Calculated properties

PBE gives NiCo3Ge4 [R3, #146] (-1.6% isotropic strain within the (0001) plane) (remark: doubtful: the k-mesh, or the interpolation on it, may be too coarse) a density of states within about 0.2 eV of the Fermi level of 0.437 states/eV per atom. r2SCAN predicts that InPd2Sb [P2_1, #4] (at a pressure of 4 GPa) (remark: doubtful) has a density of states within about 0.2 eV of the Fermi level of 0.258 states/eV per atom. PBEsol gives AlFeCo2 [Fm-3m, #225] a density of states within about 0.2 eV of the Fermi level of 0.275 states/eV per atom, a mean Fermi velocity of 6.083 10⁵ m/s, a spin polarisation near the Fermi level of 56.58 % and a largest spin moment on one atom of 2.693 μB. Measurements on CoFe0.5Al0.5 (Pm-3m) find an ordered moment of 2.68 μB (film, 10 nm, for Fe, 300 K, XMCD sum rules). PBE+D3(BJ) predicts that Nb2S3Se [P3m1] (at 1.5 GPa) has a density of states within about 0.2 eV of the Fermi level of 0.874 states/eV per atom. LDA gives Mo2VS3Se3 [P3m1, #156] a density of states within about 0.2 eV of the Fermi level of 0.339 states/eV per atom, a spin polarisation near the Fermi level of -8.22 % and a largest spin moment on one atom of 0.208 μB. PW91 predicts that VZr3C4 [Pm-3m, #221] has a density of states within about 0.2 eV of the Fermi level of 0.351 states/eV per atom. PBEsol predicts that TiSi2C3 [P3m1, #156] (at a pressure of 10 GPa) has a density of states within about 0.2 eV of the Fermi level of 0.327 states/eV per atom. PW91 gives AlCuCo2 [P4/mmm, #123] a density of states within about 0.2 eV of the Fermi level of 1.250 states/eV per atom, a spin polarisation near the Fermi level of -73.01 % and a largest spin moment on one atom of 0.664 μB. SCAN gives Pb2Ga3S2 [R-3m, #166] a density of states within about 0.2 eV of the Fermi level of 0.537 states/eV per atom. PBE gives titanium mononitride [Fm-3m, #225] (with the lattice vectors of ZrN) a density of states within about 0.2 eV of the Fermi level of 0.613 states/eV per atom and a mean Fermi velocity of 5.258 10⁵ m/s. PBE gives PbSiGe2 [P3m1, #156] (under uniaxial strain of -2.4% in the [1-100] direction) (remark: doubtful: the k-mesh, or the interpolation on it, may be too coarse) a density of states within about 0.2 eV of the Fermi level of 0.142 states/eV per atom. PBEsol predicts that Pt2Pd2GeSi [Pmmm] has a density of states within about 0.2 eV of the Fermi level of 0.304 states/eV per atom. PBE gives Ni2PtZrSi4 [Pm, #6] (at a pressure of 8 GPa) a density of states within about 0.2 eV of the Fermi level of 0.364 states/eV per atom. LDA predicts that VTaN2 [P4/mmm, #123] (at a pressure of 5 GPa) has a density of states within about 0.2 eV of the Fermi level of 0.720 states/eV per atom and a mean Fermi velocity of 4.967 10⁵ m/s. PBE predicts that TiAg3 [Pm-3m] has a density of states within about 0.2 eV of the Fermi level of 1.367 states/eV per atom, a spin polarisation near the Fermi level of 58.26 %, a largest spin moment on one atom of 1.454 μB, a shear modulus (Hill average) of 19.94 GPa, a Young's modulus (Hill average) of 55.84 GPa and an elastic constant C11 of 102.2 GPa. PBE predicts that ReNbS2Se2 [P3m1, #156] has a density of states within about 0.2 eV of the Fermi level of 0.726 states/eV per atom, a spin polarisation near the Fermi level of 12.66 % and a largest spin moment on one atom of 0.307 μB.